- cubic BaTiO3 [Pm-3m]: r²SCAN Hill shear modulus 119.1 GPa, Young's modulus (Voigt–Reuss–Hill average) 292.9 GPa, elastic stiffness constant C11 315.9 GPa, elastic stiffness constant C12 112.6 GPa, elastic stiffness constant C44 132.4 GPa [experiment: Young's modulus = 120 GPa (cubic, ceramic, above Tc), C11 = 214 GPa (cubic), C12 = 140 GPa (cubic), C44 = 119 GPa (cubic); BaTiO3 (P4mm): shear modulus = 38 GPa (ceramic, 298 K, about 99% dense, ultrasonic)]
- lutetium scandium tantalum oxide LuScTa2O8 [P2]: MACE-MPA-0+D3(BJ) (machine-learned potential) Hill shear modulus 62.32 GPa, Young's modulus (Voigt–Reuss–Hill average) 164.7 GPa, νH 0.322, polycrystalline longitudinal sound velocity 5.401 km/s, S-wave velocity of the polycrystalline material 2.769 km/s, θD^el 402.4 K
- yttrium aluminum nitride YAl4N5 [C2/m]: MACE-MPA-0 (machine-learned potential) Hill shear modulus 101.0 GPa, Young's modulus (Voigt–Reuss–Hill average) 249.6 GPa, νH 0.236, polycrystalline longitudinal sound velocity 8.232 km/s, S-wave velocity of the polycrystalline material 4.837 km/s, θD^el 734.4 K
- Zn3S2Te [I-4m2]: WC Hill shear modulus 25.07 GPa, Young's modulus (Voigt–Reuss–Hill average) 66.68 GPa, elastic stiffness constant C11 109.2 GPa, elastic stiffness constant C12 34.65 GPa, elastic stiffness constant C13 54.21 GPa
- Sc2Hf3C4N [R3m]: MACE-MPA-0 (machine-learned potential) Hill shear modulus 147.9 GPa, Young's modulus (Voigt–Reuss–Hill average) 361.2 GPa, elastic stiffness constant C11 423.7 GPa, elastic stiffness constant C12 112.8 GPa, elastic stiffness constant C13 116.7 GPa, elastic stiffness constant C33 405.5 GPa
- cubic BaZrO3: PBE Hill shear modulus 94.36 GPa, Young's modulus (Voigt–Reuss–Hill average) 233.7 GPa, elastic stiffness constant C11 289.6 GPa, elastic stiffness constant C12 78.28 GPa, elastic stiffness constant C44 87.50 GPa [experiment: shear modulus = 103 GPa (cubic perovskite), Young's modulus = 243 GPa]
- CaCdPF [P4/nmm]: PBE Hill shear modulus 22.26 GPa, Young's modulus (Voigt–Reuss–Hill average) 58.98 GPa, elastic stiffness constant C11 119.2 GPa, elastic stiffness constant C12 28.63 GPa, elastic stiffness constant C13 35.33 GPa
- Ga2AlSbAs2 [P3m1]: PBEsol Hill shear modulus 34.27 GPa, Young's modulus (Voigt–Reuss–Hill average) 86.63 GPa, elastic stiffness constant C11 109.1 GPa, elastic stiffness constant C12 38.88 GPa, elastic stiffness constant C13 31.90 GPa, elastic stiffness constant C33 126.8 GPa